Li2Cu2PoO6 (C2/m) by r²SCAN => electron effective mass 0.90 mₑ
NH4NaMnP2O7·3H2O (Cc) by r2SCAN+U => atomic volume 8.9 Å³/atom [experiment: volume = 9.02 Å³/atom (diffraction)]